First-principles data

With DFT (PBEsol), we obtain for a (11-20)-oriented surface of Li2NbSe4V (P-6m2) (3.4 Å thick) (remark: doubtful) a net magnetization of 0.25 μB per atom. Calculations on Ag3Au8Ga2 (Cmmm) with r2SCAN meta-GGA yield a lattice parameter a of 7.831 Å, a lattice parameter b of 15.59 Å and a cell parameter along the c axis of 4.004 Å. Calculations on AgIn5Te8 (P-42m) with HSE06 hybrid DFT yield a calculated maximum gap around the Fermi energy of 1.121 eV and a calculated ε(lowest unoccupied) − ε(highest occupied) of 1.121 eV. Measurements on AgIn5Te8 (P-42m) find a band gap of 1.11 eV (optical). Calculations on P_Ge (next to 4 Sn) in ordered Si0.5Ge0.2Sn0.3 (Imm2) (1 out of 6) with r2SCAN meta-GGA yield a lattice parameter a of 4.118 Å, a lattice parameter b of 4.111 Å, a cell parameter along the c axis of 29.07 Å, a ⟨d⟩ from the doped site to its 4 NNs of 2.591 Å and a ΔV_atom/V_atom of -0.559 %. Calculations on a (11-20)-oriented surface of Lu2MgO6Ti (R-3) (8.1 Å thick) with DFT (PBEsol) yield a surface energy σ of 1.14 J/m2. With WC, we obtain for a (010)-oriented surface of GeO4Zr (P2_1/c) (4.7 Å thick) (remark: doubtful: it includes the strain energy of another functional's geometry) a surface energy σ of 1.09 J/m2. With HSE06 hybrid DFT, we obtain for a (100)-oriented surface of Rh5Ta4 (I4/mmm) (16.8 Å thick) an E_vac − EF of 4.38 eV. Calculations on Ta6Mo5Co (Immm) with optB88-vdW yield an electronic density of states near the Fermi level (within about 0.4 eV) of 0.652 states/eV per atom. Calculations on neutral H_i in AsPd3 (P1) (32 atoms per supercell) with MS1 yield an electronic density of states near the Fermi level (within about 0.4 eV) of 0.387 states/eV per atom. Calculations on neutral v_Y (14-fold site) in Ag2InY5 (I4/mcm) (32 atoms per supercell) with HSE06 hybrid DFT yield an electronic density of states near the Fermi level (within about 0.4 eV) of 0.933 states/eV per atom. With rev-vdW-DF2, we obtain for P substituting for S (site 3 of 5) in NbW3S5Te3 (P3m1) (1 in 15) (remark: doubtful) an electronic density of states near the Fermi level (within about 0.4 eV) of 0.395 states/eV per atom. Calculations on K_Sr in GaGe4Pd3Sr2 (C222) (1 out of 6) with r2SCAN meta-GGA (remark: doubtful: it includes the strain energy of another functional's geometry) yield a substitution energy E_sub of 1.90 eV.